Computed values

rhombohedral SbGa4PAs4 in R3m by PET-MAD-S 1.6 (machine-learned potential) → atomic volume 24 Å³ per atom
tetragonal BaAgPb6 in P4/mmm, fixed BaAgIn6 cell by DFT-HSE06 (remark: doubtful) → D(E) averaged from about 0.2 eV below to about 0.2 eV above EF 0.280 states/eV per atom
monoclinic Mg2Cr2O7 in C2/m, ↑↑ spin arrangement by GAM → largest atomic spin magnetic moment 1.116 Bohr magnetons
rhombohedral In6C3N2 in R-3m by MACE-MPA-0 (machine-learned potential) → elastic stiffness c44 27.00 GPa, Poisson's ratio from the Hill-averaged bulk and shear moduli 0.325, speed of sound (longitudinal, polycrystalline) 4.574 km s⁻¹, transverse elastic wave velocity in the polycrystal 2.330 km s⁻¹, Debye characteristic temperature from elastic data 302.1 K
Fe2CoNiGe8 in Immm by AM05 → D(E) averaged from about 0.4 eV below to about 0.4 eV above EF 0.410 states/eV per atom, spin polarization P close to the Fermi level 16.42 %, largest atomic spin magnetic moment 0.598 Bohr magnetons
monoclinic Cu2ZrTe3 in P21/m by r²SCAN+D3(BJ) (remark: doubtful: it includes the strain energy of another functional's geometry) → ΔHf -0.6 eV per atom
C16H11BrO in P21/c, at 1.5 GPa by r²SCAN+D3(BJ) → atomic volume 9 Å³ per atom; vs experimental value: C16H11BrO (P21/c) at ambient pressure: volume 10.64 Å³/atom (153 K, diffraction)
Hf2AuAs4 in P-4m2 by PET-MAD-S 1.6 (machine-learned potential) → atomic volume 19 Å³ per atom